DFT results

Task: estimate the WC result for CoNiSi4 (Pmmn).
Answer: density of states within about 0.4 eV of the Fermi level 0.194 states/eV per atom

Q: What does r2SCAN-L give for neodymium copper oxide (Nd2CuO4) (I4/mmm) (at a pressure of 3 GPa)?
A: The density of states within about 0.2 eV of the Fermi level is 1.222 states/eV per atom, the spin polarisation near the Fermi level is 93.43 % and the largest spin moment on one atom is 2.726 μB.
When Nd2CuO4 (I4/mmm) at ambient pressure is measured, the ordered moment is 1.3 μB (for Nd, 0.4 K, neutron diffraction).

Task: estimate the vdW-DF-cx result for CaRhIn (Pnma).
Answer: formation energy -0.54 eV/atom

Q: What does rev-vdW-DF2 give for zirconium trisulphide (ZrS3) (P21/m)?
A: The electron effective mass is 0.78 m_e.